Within r2SCAN meta-GGA, As2CdMgP2Si2 (P1) is found to have a formation energy of -0.4 eV per atom.
Within Eliashberg theory (on r2SCAN's linear response, with PBEsol's spin-orbit correction), V2W (Fd-3m) (spin-orbit: if heavy) is found to have a superconducting critical temperature T_c from the isotropic Eliashberg equations of 0.0 K, an anisotropic Eliashberg T_c (r2SCAN, with any spin-orbit correction) of 0.0 K, an electron-phonon coupling constant of 0.34, a r2SCAN logarithmically averaged phonon energy ħω_log, with the spin-orbit coupling correction if any of 24.0 meV, a Sommerfeld coefficient γ (r2SCAN, SOC-corrected where applicable) of 4.74 mJ/(mol K²) and a λ⟨ω²⟩ (r2SCAN, with any SOC correction) of 268 meV².
MgZnTe2 (I-42d) (wavelength: 355, thickness: 2000, diameter: 80, bias: 5, gap: HSE06, bands: semilocal) was studied in HSE06, with r2SCAN's spin-orbit correction, where its computed band gap energy E_g of the photodiode material equals 2.54 eV.
the AsCdSb (100) surface (Pna2_1) was studied in r2SCAN meta-GGA, where its γ_surf equals 0.3 J m-2.
Within r2SCAN+rVV10, NaS2Sn (R-3m) is found to have a B_0 of 49 GPa.
Within PBEsol, with the gap widened to HSE06's, CdI2-type hafnium disulfide (carriers: electrons) is found to have an ε_∞ (scissor-corrected to the HSE06 gap) of 8.2 and a static dielectric constant ε_0 with a scissor correction to the HSE06 gap of 30.6.
Within DFT-LDA, N8Sc3Zr5 (R-3m) is found to have a formation energy of -2.2 eV per atom.
orthorhombic Gd2O5Ti was studied in HSE06 hybrid DFT, where its computed band gap equals 5.1 eV.
B4ScW (Pbam) (temperature: 600, bands: hse06, doping: 20) was studied in Boltzmann transport at a constant relaxation time (r2SCAN's bands fitted to HSE06's, with spin-orbit coupling), where its S (p-type, 10²⁰ cm⁻³, 600 K, constant τ) equals 192 uV/K, its conductivity effective mass at a hole concentration of 10²⁰ cm⁻³ and 600 K equals 0.44 m_e, its N_v*K* for holes (p = 10²⁰ cm⁻³, T = 600 K) equals 3.4, its peak thermoelectric power factor (PF) for holes at 600 K with a constant relaxation time of 10 fs equals 24.8 μW/(cm K²), its (S²σ)_max for hole doping along the highest-PF axis (CRTA, τ = 10 fs, T = 600 K) equals 61.1 μW/(cm K²) and its peak σS² along the most favourable axis relative to σS² along the least favourable axis at equal p-type doping (600 K) equals 21.7.
CuLuO2 (R-3m) (temperature: 300) was studied in HSE06 hybrid DFT, where its lattice thermal conductivity along the most conductive direction at 300 K from the Boltzmann transport equation with HSE06 equals 34.94 W/mK, its Tr(κ_L)/3 of the isotope-pure crystal at 300 K from the phonon Boltzmann equation with HSE06 equals 27.74 W/mK, its 4ph share of the total scattering rate of heat-carrying phonons at 300 K (HSE06 phonon BTE) equals 8.6 %, its HSE06 BTE mean free path Λ_50 at 50% thermal conductivity accumulation at 300 K equals 225.4 nm, its 300 K lattice thermal conductivity (LTC) along a from the Peierls–Boltzmann equation using HSE06 equals 23.66 W/mK and its lattice thermal conductivity along the b axis at 300 K from the Boltzmann transport equation with HSE06 equals 23.66 W/mK.
Within HSE06 hybrid DFT, O4SbSc (I-4m2) is found to have a computed minimum direct band gap of 4.94 eV.
Within HSE06 hybrid DFT, Al2LaNbO9Sr2 (P-3m1) is found to have a computed band gap of 4.5 eV.
Li3O5Ti2 (C2/m) was studied in r2SCAN+U, where its B_0 equals 131 GPa.
Within r2SCAN meta-GGA, PrScO3 (Pnma) is found to have an average volume per atom of 13 Å³/atom. Experimentally, it has a volume of 13.01 Å³/atom (298 K, diffraction).
Within r2SCAN+rVV10, As4Ge5P25 (P1) is found to have a rigidity modulus of 39 GPa and a modulus of elasticity of 93 GPa.
Mn2NaO12Pb2V3 (I-42d) was studied in r2SCAN+U, where its max. atomic moment equals 4.18 Bohr magnetons, its saturation magnetic polarisation J_s equals 0.00 T and its energy change from FM to the most stable non-FM ordering equals -1 meV per magnetic atom.